Computed values

[PET-OMat-S (machine-learned potential)] rhombohedral KLaSTe (R3m): bulk modulus B0 = 29 GPa
[PBE+D3(BJ)] trigonal ReSSe (P3m1): bulk modulus B0 = 49 GPa
[PET-MAD-S 1.6 (machine-learned potential)] TiMoCN (R3m): bulk modulus B0 = 277 GPa
[PET-OMAD-S (machine-learned potential)] trigonal Ga3NAs2 (P3m1): bulk modulus B0 = 82 GPa
[PET-OMAD-S (machine-learned potential)] orthorhombic WHfS4 (tungsten hafnium sulfide) (Cmmm): bulk modulus B0 = 112 GPa
[PET-OMat-S (machine-learned potential)] Sc2AlGaN4 (Cm): bulk modulus B0 = 198 GPa
[PET-OMat-S (machine-learned potential)] titanium dioxide-II: bulk modulus B0 = 200 GPa [lab value: bulk modulus 206 GPa (quasi-hydrostatic compression in a laser-heated diamond anvil cell)]
[PBE+D3(BJ)] tetragonal LiOH (lithium hydroxide) (P4/nmm): bulk modulus B0 = 26 GPa [lab value: bulk modulus 11.4 GPa (neutron powder diffraction)]
[SevenNet-l3i5 (machine-learned potential)] rhombohedral ordered PdGe0.25Si0.75 (R3): bulk modulus B0 = 171 GPa
[PET-MAD-S 1.6 (machine-learned potential)] rhombohedral In7CCl12 (R-3): bulk modulus B0 = 25 GPa
[PBE] hcp indium: bulk modulus B0 = 34 GPa [lab value: In (I4/mmm): bulk modulus 41.1 GPa (300 K)]
[PBEsol] Bi2Pd (I4/mmm): bulk modulus B0 = 67 GPa
[PET-OMat-S (machine-learned potential)] tetragonal CdHgNi4O8 (cadmium mercury nickel oxide) (I-4m2): bulk modulus B0 = 121 GPa
[PBEsol] L10 titanium aluminide: bulk modulus B0 = 121 GPa [lab value: TiAl (γ, P4/mmm): bulk modulus 111 GPa]
[MACE-MPA-0 (machine-learned potential)] HgY (Pm-3m): bulk modulus B0 = 63 GPa
[PET-OMat-S+D3(BJ) (machine-learned potential)] rhombohedral Bi2Se3 (R-3m): bulk modulus B0 = 39 GPa [lab value: bulk modulus 32.9 GPa (powder, equation-of-state fit)]
[MACE-MPA-0+D3(BJ) (machine-learned potential)] LaGaTe3 (P3m1) (remark: doubtful: it relaxed to a cell whose proportions differ from the given one's by over 8%): bulk modulus B0 = 36 GPa
[MACE-MPA-0 (machine-learned potential)] WMoRu6 (P-6m2): bulk modulus B0 = 323 GPa
[LDA] hexagonal Ca-Li compound CaLi5 (P6/mmm): bulk modulus B0 = 18 GPa
[PBEsol] tetragonal Ba2TiRuO6 (barium titanium ruthenium oxide) (P4/mmm): bulk modulus B0 = 184 GPa
[GFN1-xTB (tight binding)] rhombohedral ordered InP0.5As0.5 (R-3m): bulk modulus B0 = 96 GPa
[PBE] tetragonal PbTiO2Se (P4/mmm): bulk modulus B0 = 104 GPa
[SevenNet-l3i5 (machine-learned potential)] orthorhombic Ga2AlAs3 (gallium aluminum arsenide) (Imm2): bulk modulus B0 = 61 GPa
[rigid-ion Morse (force field)] Sr2ZrTiO6 (P4/mcc): bulk modulus B0 = 162 GPa
[SevenNet-0 (machine-learned potential)] Pb3GeSn2 (Imm2) (remark: doubtful: it relaxed to a cell whose proportions differ from the given one's by over 8%): bulk modulus B0 = 31 GPa
[MACE-MPA-0+D3(BJ) (machine-learned potential)] tetragonal BaLaGaO4 (barium lanthanum gallium oxide) (I4mm): bulk modulus B0 = 132 GPa
[PET-OMat-S (machine-learned potential)] tetragonal ordered Ga0.5Al0.5N (P4/mmm), on the lattice of ScAlN2: bulk modulus B0 = 131 GPa
[PBEsol] trigonal YAlN2 (yttrium aluminum nitride) (P3m1): bulk modulus B0 = 140 GPa
[PBEsol] hexagonal NaCdP (sodium cadmium phosphide) (P63mc): bulk modulus B0 = 33 GPa
[MACE-MPA-0 (machine-learned potential)] tetragonal Rh3Ag3Sb2 (rhodium silver antimonide) (P4mm): bulk modulus B0 = 108 GPa
[PBE] zincblende boron phosphide (F-43m): bulk modulus B0 = 162 GPa [lab value: bulk modulus 165 GPa (cubic)]
[SevenNet-0 (machine-learned potential)] triclinic LaMnCrIr2As12 (P-1): bulk modulus B0 = 117 GPa